DFT results

Ca2Mn2N in P4/mmm, +0.5% isotropic strain within the (001) plane / PBE / DOS within ~0.4 eV of E_F: 0.807 states/eV per atom / strain energy: 0.372 meV per atom / average in-plane normal stress (+ tensile, − compressive): 0.510 GPa
Mo4SSeTe6 in P3m1, uniaxial ε_[11-20] = +2.25%, ε_⊥ = 0 / rev-vdW-DF2 / mean nearest-neighbour distance: 2.651 Å / shortest center-to-vertex distance in the Se coordination polyhedron: 2.566 Å / maximum distance from Se to its first-shell neighbors: 2.582 Å
Ge3As4 in I-43d / PBE / computed E_g: 0.00 eV
rock-salt NaBr in Fm-3m, +3% isotropic strain within the (001) plane / PET-OMat-S (machine-learned potential) / mean atomic volume: 28.8 Å³ per atom; vs experimental value: unstrained NaBr (Fm-3m): volume = 26.64 Å³/atom (diffraction)
Ga3BAs4 in P-43m / r2SCAN / hole eff. mass (directional harmonic avg.): 0.170 m₀
VS2 in P-3m1 / LDA / DOS within ~0.2 eV of E_F: 0.714 states/eV per atom / Fermi velocity averaged over the Fermi surface: 3.240 10⁵ m/s
TiGeSi2O8 in P3m1 / PBEsol+U / computed E_g: 4.66 eV
Na3AsSe4 in I-43m / PET-OMAD-S (machine-learned potential) (remark: without LO-TO splitting) / highest-frequency Γ mode without LO–TO splitting: 273 cm^-1
CoBi2VO6 in C2/c / PBE+U / magnetization M: 0.40 μ_B/atom
CuZn2AlSe4 in I-42m / LDA / average electron effective mass: 0.10 m₀
Mn2FeO3 in P2/m, -2.25% biaxial strain in the (001) plane / PBE / DOS within ~0.4 eV of E_F: 0.682 states/eV per atom / spin polarization around the Fermi energy: -19.38 % / largest local spin magnetic moment μ_spin: 4.321 Bohr magnetons / strain energy: 7.245 meV per atom / average in-plane normal stress (+ tensile, − compressive): -4.444 GPa
Ta2VC3 in Immm, +1.5% isotropic strain within the (100) plane / PET-OMat-S (machine-learned potential) / mean atomic volume: 10.8 Å³ per atom
Ba2MnFeO6 in P4/mmm, +1% biaxial strain in the (001) plane / r2SCAN / computed E_g: 0.00 eV
SnGe3Se4 in C2/m, -1% biaxial strain in the (001) plane / r2SCAN / maximum distance from Sn to its first-shell neighbors: 2.955 Å / strain along the (001) plane normal: 0.543 %
HfGeO4 in I4_1/a, uniaxial strain ε = -1.5% along [100] / PBE / c: 10.64 Å / calculated density: 8.316 g/cm^3 / mean nearest-neighbour distance: 1.846 Å / shortest center-to-vertex distance in the Ge coordination polyhedron: 1.789 Å / maximum distance from Ge to its first-shell neighbors: 1.793 Å / average lateral strain: 0.473 %; vs experimental value: unstrained HfGeO4 (scheelite, I41/a): c = 10.5 Å (X-ray diffraction)
Cd5HgS6 in P3m1 / PET-OMat-S (machine-learned potential) / mean atomic volume: 26.3 Å³ per atom